Computed values

| crystal | symmetry | system | theory | remark | result | measured |
|---|---|---|---|---|---|---|
| polar dissociation of an isolated CF₃CH=CF₂ molecule to CF₂CHCF₂⁺ and F⁻ by electron impact | - | parent molecule: 1,1,3,3,3-pentafluoropropene | PBE0-D3(BJ)//ωB97X-D3(BJ) | not checked against measurements | thermodynamic threshold (T = 0 K) 9.04 eV | - |
| hydrogenated amorphous silicon carbonitride (SiCN:H) with 39% H (modelled as Si36N22C28H54) | - | reaction Si-N + HBr → Si-Br + H-N of one molecule with one Si-N bond, at one 1.76 Å bond picked for a low transition state, with the attacked Si bonded to 1 H, 1 N and 2 C, and the leaving N to 3 Si at angles of 112° and 128° to the bond, with the molecule beside it, before it reacts | r2SCAN+rVV10 | the glass is a bond-switching model; the molecule is no longer intact at the start | net charge on the attacked Si by Bader partitioning 2.78 e; Bader charge on the leaving N atom -2.09 e; q_Bader(Br of the molecule) -0.72 e; transferred-H Bader charge 0.48 e | - |
| a-InGaZnO₄ containing one V_O (cooling rate = 3 K/ps) | - | 168-atom sample no. 4, Fermi level at the conduction band minimum, against ½O2 | r2SCAN | a learned potential made the glass; not checked against measurements | combined formation (lowest) and long-range migration energy, E_f + E_b, in the +2 charge state 3.80 eV | - |
| aqueous conversion of [Ce(OH)3(H2O)3] (distorted octahedral, doublet) to [Ce(OH)3(H2O)2] (trigonal bipyramidal, doublet) | - | balanced by liquid water | ωB97M-V/SMD//B3LYP-D4 with no outer waters | not checked against measurements | Gibbs energy change under standard-state conditions at 25 °C 1.1 kJ/mol | - |
| amorphous SiO₂ surface at a coverage of 4.1 OH per nm² | - | Al atom (in AlCl; bonded to Cl, and to 3 O of the surface) of the adsorbed product of the step O-H* + O-AlMeCl* → (O)2AlCl* + CH4 (earlier: AlMe2Cl monomer binds at O-H and loses Me as CH4), coverage 0.69 per nm² | HSE06 ΔSCF on r2SCAN+rVV10 geometries | not checked against measurements; one small patch, and a learned potential made the glass; the surface is metastable, as it has a lower form; the product may have lower forms | Al 2p3/2 core-level shift (CLS) referenced to Al coordinated by 2 C and Cl in the free AlMe2Cl molecule 0.50 eV | - |
| the gas-phase dissociation Fe(CO)3(PH3)⁺ → Fe(CO)2(PH3) + CO⁺ | - | - | ωB97M-V//ωB97X-D3(BJ) | not checked against measurements; the double hybrid and the other functionals disagree; a ground state's spin is unsure | ΔE_diss(0 K) 9.08 eV | - |
| interstitial H in amorphous In-Ga-Zn oxide (In:Ga:Zn = 4:1:1) | - | charge -1, as a hydroxyl whose O is bonded to In at 2.25 Å, In at 2.36 Å, In at 2.37 Å, with the next O 1.79 Å from H | r2SCAN | a learned potential made the glass; this method's wavenumbers just missed their lab check | harmonic O–H stretch wavenumber 3087 cm-1; O–H bond length 0.999 Å; Bader net charge on hydrogen 0.61 e | - |
| free-standing (210) slab of antipolar orthorhombic (Pbca) HfO₂ with 12 cation layers | - | indexed on a 10.0 × 5.2 × 5.0 Å cell, bare | r2SCAN on r2SCAN+rVV10 geometries | not checked against measurements | surface formation energy (mean of both faces) 1.80 J/m²; ΔE vs. bulk monoclinic (P21/c) 385.8 meV per cation; polymorph energy of the bulk from which the slab was cut, measured from the monoclinic (P21/c) bulk 44.1 meV per cation; magnitude of the vacuum-level offset between the two faces 0.00 eV | - |
| LiBi | P4/mmm | - | r2SCAN | not checked against measurements | electron-phonon interaction constant lambda 0.661; λ_tr (∥ a) 0.847; c-axis transport electron–phonon coupling constant 0.671; logarithmic mean phonon energy, ω_log 7.96 meV | electron–phonon coupling constant 0.66 (by McMillan's formula, inverted McMillan formula) |
| gas-phase reaction MoHF5 → MoF4 + HF | - | - | r2SCAN-D4//PBE0-D3(BJ) | not checked against measurements; the products need a change of spin | ΔH‡_298K for a single step 87.7 kJ/mol | - |
| reaction Al(N(CH3)2)2(dmap)* → Al(N(CH3)2)2* + dmap* on Al/Ni-terminated NiAl(110) | - | dmap: 1-dimethylamino-2-propoxide | rev-vdW-DF2 | this method puts whole depositions too far uphill | reaction energy with each species adsorbed separately 0.47 eV | - |
| polar orthorhombic (Pca21) Hf0.5Zr0.5O2 with Sr on 3.12% of the cation sites and compensating vacancies on 1.56% of the O sites | - | stress-free, one quasi-random Zr16Hf15SrO63 cell | PBEsol | not checked against measurements | average high-frequency dielectric constant ε_∞ 5.27 | - |
| thermal ALD of Mo on Mo(321) using MoOCl₄ and Al(CH₃)₃ | - | doses: 10 Pa for 2 s then 100 Pa for 10 s, with 5 s purges | a mean-field microkinetic model on optB88-vdW//rev-vdW-DF2 (worse than guessing on published processes) | this model missed its lab check; every site acts as a step edge in the model; saturation is unsure, as dense layers rebuild the surface; no growth of Mo, with solid C favoured; that may be false, as this functional puts deposition too far uphill | net Mo growth per cycle at 100 °C 0.00 atoms/nm² | - |
| cubic boron nitride (BN) | #216 | APB on (112), mean of two inequivalent boundaries | PBEsol on r2SCAN geometries | not checked against measurements; the two boundaries charge each other, so it depends on their spacing | planar fault energy 7387 mJ/m² | - |
| the reaction CH3C(CH2)CH2* → CH3C(CH)CH2* + H* on N-terminated ε-TaN(10-11) | - | - | harmonic transition-state theory on rev-vdW-DF2 | this method missed its lab check on barriers | log10(k_1/s⁻¹), forward step, T = 200 °C 6.2; log10(k_1/s⁻¹), forward step, T = 300 °C 7.6; log10(k_1/s⁻¹), forward step, T = 400 °C 8.6; log10 of the backward rate constant in site⁻¹ s⁻¹ at 300 °C and unit coverages 0.4 | - |
| gas-phase dissociative ionization e⁻ + TiF4(thf) → TiF4 + THF⁺ + 2 e⁻ | - | thf: tetrahydrofuran | r2SCAN-D4//ωB97X-D3(BJ) | not checked against measurements | thermodynamic threshold (T = 0 K) 9.65 eV | - |